Task: estimate the PET-OMat-S (machine-learned potential) result for Cr₂CuSe₄ in Fd3̄m (-1.5% [111] uniaxial strain).
Answer: V/N 20 Å³ per atom
When unstrained Cr2CuSe4 (Fd-3m) is measured, the volume is 19.72 Å³/atom (293 K, diffraction).

Q: What does r2SCAN meta-GGA give for Mo₄Cr₂Nb₃ in P3̄m1 (with the lattice vectors of Nb₃W₂Mo₄)?
A: The elastic tensor component C44 is 97.49 GPa, the Poisson's ratio from the Hill-averaged bulk and shear moduli is 0.320, the polycrystalline longitudinal elastic wave velocity vl is 5.672 km/s, the S-wave velocity of the polycrystalline material is 2.916 km/s and the θD from the mean sound velocity is 383.1 K.

Q: What does WC give for Al₂CuCoIr₂Ti₂ in P4̄m2 (parallel spin alignment)?
A: The net spin moment is 0.2 μB/atom.

Task: estimate the HSE06 hybrid DFT result for ordered MnGa₀.₅Al₀.₅ in P4/mmm (remark: doubtful: it includes the strain energy of another functional's geometry).
Answer: E_form 0.1 eV per atom

Task: estimate the r2SCAN meta-GGA result for Cs5AuO2Se in P4/mmm.
Answer: V/N 38 Å³ per atom

Task: estimate the r2SCAN meta-GGA result for GaCoY₃S₇ in P6₃ (spin-paired calculation).
Answer: unit-cell edge length a 9.542 Å, unit cell dimension c 6.110 Å, density 4.273 g/cm3 and average nearest-neighbor distance ⟨dNN⟩ 2.410 Å
Measurements on GaCoY3S7 (P63) find a = 9.547 Å (powder XRD).

Q: What does HISS give for Cd₈IrCu₃ in Pm3̄m (remark: without LO-TO splitting)?
A: The highest phonon wavenumber at q = 0 (without LO–TO splitting) is 169 cm^-1.

Task: estimate the rev-vdW-DF2 result for RuO₄ (ruthenium tetraoxide) in C2/c (-0.75% [100] uniaxial strain).
Answer: median photon energy hν for optical transitions 4.298 eV, strain energy 0.030 meV per atom and uniaxial stress (+ tensile, − compressive) -0.211 GPa

Q: What does r2SCAN meta-GGA give for ordered Ge₁.₅Si₁.₅N₄ in C2 (remark: doubtful)?
A: The hole eff. mass (directional harmonic avg.) is 1.446 m_e.

Task: estimate the PET-MAD-S 1.6 (machine-learned potential) result for Cd₄SeSPo₂ in C2.
Answer: V/N 32 Å³ per atom

Task: estimate the B3LYP result for ZnCd₂PbSe₄ in Cm (biaxially strained by +1.6% in the (010) plane, cell otherwise fixed).
Answer: computed minimum direct band gap 2.114 eV

Q: What does mBEEF give for Pd₅Mn in Cmmm?
A: The density of electronic states g(E) within roughly 0.2 eV on either side of the Fermi level is 0.676 states/eV per atom, the degree of spin polarisation around EF is -18.51 % and the maximum local spin moment is 4.183 μ_B.

Task: estimate the MS1 result for V₂ZnO₄ in R3m (spin-paired calculation).
Answer: density of electronic states g(E) within roughly 0.4 eV on either side of the Fermi level 0.446 states/eV per atom

Task: estimate the r2SCAN meta-GGA result for Zn₂RuTi₃ in I4/mmm (ordered, space group I4/mmm, 56% unlike pairs).
Answer: E_form -0.4 eV per atom

Task: estimate the revTPSS result for LiKRbSb in P6̄m2.
Answer: effective mass of electrons 0.16 m_e

Task: estimate the r2SCAN+D4 result for alpha-perfluoromethane in C2/c.
Answer: effective mass of electrons 0.67 m_e